## zircon-type lutetium phosphate, P = 8 GPa
PET-MAD-S 1.6+D3(BJ) (machine-learned potential) results
isotropic average of the lattice thermal conductivity tensor at 300 K: 14.30 W/(m·K)
basal-plane (⊥ c) lattice thermal conductivity at T = 300 K: 13.38 W/(m·K)
κL,c(300 K): 16.15 W/(m·K)
average κL at 300 K (isotopically pure): 14.31 W/(m·K)
observed: LuPO4 (I41/amd) at ambient pressure: thermal conductivity = 11.97 W/(m K) (polycrystal, 98% dense, 293 K, from thermal diffusivity and specific heat)

## SrBaLi₂As₂ (space group P3̄m1, #164), fixed Li₂BaSrP₂ cell
r²SCAN results
mean NN distance: 2.805 Å
average of the 3 shortest interatomic distances from the As site: 2.565 Å

## DyY2Si6 (space group R-3m)
WC results
remark: doubtful: the run may have ended in a false, metastable or unconverged electronic or spin state
net magnetization: 0.00 μ_B/atom

## Ga₂InSb₃ (space group I4̄m2, #119)
r²SCAN results
remark: without LO-TO splitting
highest-frequency Γ mode without LO–TO splitting: 216 1/cm

## Y2GeS (space group R-3m)
HSE results
E_form: -1.66 eV atom⁻¹

## SrSnO3 (space group C2/m)
r²SCAN results
remark: without LO-TO splitting
highest-frequency Γ mode without LO–TO splitting: 704 1/cm

## SrAu2AgGe (space group Imm2)
r²SCAN results
volume per atom: 22.2 Å3/atom

## Ga₂In₃P₂Sb₃ (space group R3m, #160), -0.5% axial strain in the [0001] direction
SevenNet-l3i5 (machine-learned potential) results
strain energy per atom: 0.140 meV atom⁻¹
uniaxial stress σ (positive in tension): -0.303 GPa

## GaPd₂Mg (space group P4/mmm, #123)
HISS results
remark: doubtful: it relaxed to a cell whose proportions differ from the given one's by over 8%
electronic DOS in a window of about ±0.2 eV centered on the Fermi energy: 0.266 states/eV per atom
mean carrier speed at the Fermi energy: 9.977 10⁵ m/s
G_VRH: 39.36 GPa
Young's modulus (Voigt–Reuss–Hill average): 107.4 GPa
c11: 210.3 GPa
c12: 68.89 GPa

## Cs3Na3H4F2 (space group Amm2)
r²SCAN results
mean clamped-ion dielectric constant: 2.646
directionally averaged long-wavelength refractive index: 1.627

## Al₂CuSe₃Br (space group Cm, #8)
SevenNet-0 (machine-learned potential) results
G_VRH: 17.52 GPa
Young's modulus (Voigt–Reuss–Hill average): 44.84 GPa
Poisson's ratio (Voigt–Reuss–Hill average): 0.279
aggregate compressional wave velocity VP: 3.741 km s⁻¹
aggregate shear-wave velocity VS: 2.070 km s⁻¹
Debye temperature from elastic wave velocities: 234.2 K

## Pb₅SrTe₆ (space group C2/m, #12)
r2SCAN0 results
volume per atom: 35.0 Å3/atom

## ZnO2 (space group Pa-3), +2% biaxial strain in the (001) plane
HSE results
volume per atom: 9.9 Å3/atom

## NbTi₂ (space group Cmcm, #63)
HSE results
E_form: 0.11 eV atom⁻¹

## ZnInTlMgF₆ (space group F4̄3m, #216)
PET-MAD-S 1.6 (machine-learned potential) results
E_form: -2.68 eV atom⁻¹

## In₂B₃P₂Sb₃ (space group Imm2, #44)
SCAN+rVV10 results
E_form: 0.26 eV atom⁻¹